formula & symmetry & system & theory & calculated band gap [eV] & experimental value \\
\hline
V2Ni3 & No. 139 & using the V2Pd3 cell parameters & HSE06 & 0.00 & - \\
Cd2Zn3S3Se2 & No. 44 & - & HSE06 & 2.18 & - \\
hexagonal La2O3 & - & under +2.4% shear between [0001] and [11-20] & r²SCAN & 4.23 & unstrained La2O3 (P-3m1): band gap = 6.0 eV (indirect, approximate) \\
YZrLi2 & Fm-3m & on the lattice of YZrZn2 & HSE06 & 0.00 & - \\
SrHfN2 & R-3m & on the lattice of CaHfN2 & HSE06 & 1.07 & - \\
MgZn2S3 & No. 115 & - & GW (G0W0@r2SCAN) & 3.98 & - \\
GaTaO4 & No. 109 & - & HSE06 & 4.01 & GaTaO4 (P2/c): band gap = 4.61 eV (powder, diffuse reflectance) \\
KInF2Cl2 & No. 123 & - & PBEsol & 3.12 & - \\